{"formula": "orthorhombic ZnIr₄B₃", "sg": "Pmmm, No. 47", "xc": "DFT (r2SCAN)", "crystal density [g/cc]": 15.24, "cohesive energy [eV atom⁻¹]": 6.16, "density of states at the Fermi energy [per eV per atom]": 0.304}
{"formula": "ZrSiTe", "sg": "P4/nmm", "xc": "DFT (PBE)", "average volume per atom [A^3/atom]": 23.3, "experiment": "volume 21.58 Å³/atom (diffraction)"}
{"formula": "NV⁻ defect with one back tin and two side carbon atoms in cubic SiC strained by (+2, +0.6, +1.2)%", "xc": "VASP (HSE06)", "spin-Hamiltonian parameter D [MHz]": 1649, "transverse anisotropy parameter E [MHz]": 814, "C-13 Fermi contact constant A_FC at C1 [MHz]": 64.8}
{"formula": "H|Ge3|H at +1% strain with 6×10¹² holes per cm²", "xc": "Our DFT code (LDA, rigid bands)", "gate voltage [V]": -0.585, "t_CET [nm]": 1.79}
{"formula": "Tl recoil in InAs under +1% strain", "xc": "VASP (LDA)", "atomic displacement threshold energy (E_d) [eV]": 8.13, "threshold electron energy for displacement [keV]": 506, "return barrier [eV]": 0.402, "pair relaxation volume [Å³]": -10.8}
{"formula": "monoclinic InSr₂N", "sg": "Pm, No. 6", "xc": "r²SCAN+rVV10", "theoretical E_gap [eV]": 0.00}
{"formula": "tetragonal NbZr₁₁Cs₂Te₈", "sg": "P4mm, No. 99", "xc": "DFT (r2SCAN)", "crystal density [g/cc]": 5.88, "energy relative to the most stable decomposition products [meV atom⁻¹]": 25, "cohesive energy [eV atom⁻¹]": 4.87, "density of states at the Fermi energy [per eV per atom]": 0.43}
{"formula": "orthorhombic perovskite CeBaO₃", "sg": "Pnma, No. 62", "xc": "hybrid DFT (HSE06)", "theoretical E_g^dir [eV]": 4.13, "experiment": "optical gap 3.1 eV (powder, onset of absorption edge, air-annealed, optical transmission)"}
{"formula": "tetragonal Pd₂RaP₂", "sg": "P4/nmm, No. 129", "xc": "DFT (r2SCAN)", "net magnetization [μB/atom]": 0.00}
{"formula": "delta3-MoN", "xc": "r²SCAN+rVV10", "average volume per atom [A^3/atom]": 10.0, "experiment": "volume 10.01 Å³/atom (diffraction)"}
{"formula": "triclinic Cs₃S₅", "sg": "P1, No. 1", "xc": "r²SCAN+rVV10", "crystal density [g/cc]": 3.42, "cohesive energy [eV atom⁻¹]": 3.15}
{"formula": "orthorhombic NiPrH₃", "sg": "Cmcm, No. 63", "case": "compare: mixture", "xc": "DFT-LDA", "remark": "4f moments left out", "largest atomic magnetic moment in the local density approximation [Bohr magnetons]": 0.24}
{"formula": "cubic SnAuLi₂(110) slab", "sg": "F-43m, No. 216", "xc": "DFT (r2SCAN)", "WF [eV]": 4.12}
{"formula": "ilmenite-type TiZnO₃", "sg": "R-3, No. 148", "xc": "DFT (r2SCAN)", "crystal density [g/cc]": 5.20, "energy relative to the most stable decomposition products [meV atom⁻¹]": 9, "cohesive energy [eV atom⁻¹]": 5.59, "experiment": "density 5.12 g/cm³ (298 K)"}
{"formula": "monoclinic Rh₂NiSb₃Te₃", "sg": "P2₁/c, No. 14", "xc": "DFT (r2SCAN)", "enthalpy of formation [eV atom⁻¹]": -0.42}
{"formula": "trigonal AlKPH", "sg": "P3m1, No. 156", "xc": "r²SCAN+rVV10", "incompressibility [GPa]": 43, "G-modulus [GPa]": 28, "tensile modulus [GPa]": 69}
{"formula": "In2ThBr6", "sg": "C2/c", "case": "interstitial H", "xc": "r²SCAN+rVV10, against HSE06's band edges", "ionisation energy of the defect's deepest level with respect to the closer band edge [eV]": 1.58, "donor ionization energy [eV]": 1.93, "interstitial hydrogen acceptor energy E_A − E_V [eV]": 1.58}
{"formula": "monoclinic ZrCu₂Br₆", "sg": "C2, No. 5", "xc": "r²SCAN+rVV10", "crystal density [g/cc]": 4.86, "energy relative to the most stable decomposition products [meV atom⁻¹]": 24, "cohesive energy [eV atom⁻¹]": 3.58}
{"formula": "tetragonal Pb₄Y₃Ba₄", "sg": "P-42m, No. 111", "xc": "DFT (PBE)", "crystal density [g/cc]": 6.03, "energy relative to the most stable decomposition products [meV atom⁻¹]": 130, "cohesive energy [eV atom⁻¹]": 3.35, "density of states at the Fermi energy [per eV per atom]": 0.76}
{"formula": "HfO2: monoclinic HfO2 with 1 F and 2 H added, and 1 O removed, in charge state +1, structure 8072a8", "xc": "DFT (r2SCAN)", "net change in energy since the start [eV]": -1.41}
{"formula": "hexagonal Ta₂RbAsS₂", "sg": "P6₃/mmc, No. 194", "case": "spin polarization neglected", "xc": "r²SCAN+rVV10", "enthalpy of formation [eV atom⁻¹]": -1.08}
{"formula": "tetragonal Be₄AuRh₅", "sg": "P4/mmm, No. 123", "xc": "DFT (r2SCAN)", "average volume per atom [A^3/atom]": 11.6}
{"formula": "LaNi2Si2", "sg": "I4/mmm", "xc": "DFT (r2SCAN)", "average volume per atom [A^3/atom]": 16.3}
{"formula": "GaAs grown in a hydrogen ambient (10^−1 bar, 600 °C, anion share 0.2) with Zn at a doping level of 10^16.4 cm⁻³ and given a post-growth anneal at 400 °C", "xc": "VASP (PBEsol with hybrid band edges)", "remark": "an upper limit", "log₁₀ of the concentration of compensating charges in cm⁻³": 12}
{"formula": "Pt/H/GaP(110)", "xc": "Our DFT code (PBE)", "n-type SBH [eV]": 1.36, "interfacial separation energy [J m⁻²]": 2.15, "interface slope parameter S": 0.57}
{"formula": "monoclinic NaVO₃·H₂O", "sg": "P2₁, No. 4", "xc": "DFT (r2SCAN)", "average volume per atom [A^3/atom]": 11.0}
{"formula": "Br–Si₃–H structure stretched by 1.5% at a 2D electron density of 16×10¹² cm⁻²", "xc": "DFT (r2SCAN)", "Stark shift of E_g [meV]": 33, "t_CET [nm]": 1.45}
{"formula": "sodalite-type Al₆Ca₄O₁₂S", "sg": "I-43m, No. 217", "xc": "DFT (r2SCAN)", "enthalpy of formation [eV atom⁻¹]": -3.24}
{"formula": "monoclinic CuTlO", "sg": "C2/m, No. 12", "xc": "r²SCAN+rVV10", "net magnetization [μB/atom]": 0.00}
{"formula": "10^19.55 cm⁻³ Na-doped SnO from growth at 550 °C and anion share 1", "xc": "VASP (PBEsol with hybrid band edges)", "log10 hole carrier concentration (cm-3)": 19.41, "log₁₀ of the concentration of compensating charges in cm⁻³": 15.42}
{"formula": "trigonal CuYCaCl₆(0001) slab", "sg": "P312, No. 149", "xc": "r²SCAN+rVV10", "valence band maximum below the vacuum level [eV]": 5.52}
{"formula": "H3CO–Si–S–Si(O)–OH dimers at +0.5% strain", "xc": "DFT (PBE)", "strain and steric energy [eV per dimer]": 0.93, "ionization energy [eV]": 4.08}